1. wurtzite SiGe, biaxially strained by +3% in the (0001) plane: DFT (LDA) volume 22 Å³/atom
2. AlGa2In2As5 (space group R3m), uniaxially strained by +1% along [11-20], zero transverse strain: DFT-PBEsol energy relative to the unstrained cell 0.780 meV/atom, uniaxial stress, positive in tension 1.085 GPa
3. Cd4SSeTe2 (space group P3m1), P3m1 site ordering, fraction of unlike pairs = 40%: DFT-HSE06 (remark: doubtful: it includes the strain energy of another functional's geometry) energy relative to the P3m1 order with 20% unlike pairs 2.587 meV/atom
4. NaCsSe (space group P4/nmm): DFT-PBEsol formation energy -0.8 eV/atom
5. gallium phosphide (GaP) (space group P63mc), same cell size and shape as GaAs: DFT-HSE06 calculated smallest direct gap 1.825 eV; vs measured: GaP (P63mc): band gap 2.19 eV (nanostructure, film, 10 K, photoluminescence excitation)
6. WC-type vanadium carbide, biaxially strained by -1% in the (0001) plane: WC (remark: without LO-TO splitting) highest zone-center phonon frequency 555 cm-1
7. V2Se3Te, sheet: DFT-r2SCAN largest spin moment on one atom 1.206 μB
8. GaInAsSb (space group R3m): DFT-PBEsol volume 28 Å³/atom
9. Co2Fe2Mn (space group Fmmm): DFT-r2SCAN (remark: doubtful: it includes the strain energy of another functional's geometry) formation energy 0.1 eV/atom
10. PbCu2SiO4 (space group Pmmm): PBE+D3(BJ) volume 11 Å³/atom
11. HfPt2Se6 (space group P-3m1): DFT-PBEsol calculated band gap 0.0 eV
12. GaInSb2 (space group P3m1): DFT-PBEsol lowest optical phonon at the zone centre (negative if imaginary) 30.67 cm⁻¹
13. Al2Sc3N5 (space group R-3m): SCAN calculated band gap 0.9 eV
14. Tl2ZnLa2Li (space group P-6m2): MACE-MPA-0 (machine-learned potential) (remark: without LO-TO splitting) highest zone-center phonon frequency 299 cm-1
15. In3ScN4 (space group Pm-3m): HSE03 (remark: doubtful: the step to a band edge, which was taken from another method's bands, may not hold here) calculated smallest direct gap 1.349 eV
16. nickel iodide (NiI2) (space group R-3m), external pressure of 3 GPa: DFT (LDA) density of states within about 0.2 eV of the Fermi level 1.093 states/eV per atom, mean Fermi velocity 2.866 10⁵ m/s, spin polarisation near the Fermi level 3.17 %, largest spin moment on one atom 0.799 μB; vs measured: NiI2 (R-3m) at ambient pressure: ordered moment 1.6 μB (for Ni, 4.2 K, neutron diffraction)
17. Nb2BiAuO6 (space group Pmm2), biaxially strained by -4.5% in the (100) plane: DFT-PBEsol longest distance from Au to its first shell of neighbours 3.190 Å, strain normal to the (100) plane 3.410 %
18. gallium(II) sulfide (GaS), nanosheet: HSE06@PBE electron affinity 3.5 eV
19. Ti2NbHfO8 (space group Pmmm), biaxially strained by +2% in the (001) plane: DFT-PBEsol density of states within about 0.4 eV of the Fermi level 0.442 states/eV per atom, energy relative to the unstrained cell 14.54 meV/atom, mean in-plane stress, positive in tension 10.28 GPa
20. silicon phosphide (SiP), nanosheet: DFT-PBEsol ionization energy 5.8 eV
21. NiPd2PtGe4 (space group Pm): DFT-PBE volume 16 Å³/atom
22. CSi2 (space group C2/m), biaxially strained by -1.6% in the (100) plane: GFN1-xTB (tight binding) volume 14 Å³/atom
23. ZnGaScO4 (space group R3m), same cell size and shape as InGaZnO4: CHGNet 0.3.0 (machine-learned potential) (remark: without LO-TO splitting) highest zone-center phonon frequency 563 cm-1
24. hafnium oxide (HfO2) (space group P42/nmc), biaxially strained by -2% in the (001) plane: DFT-PBEsol calculated smallest direct gap 4.684 eV; vs measured: unstrained HfO2 (phase not stated): smallest direct gap 5.9 eV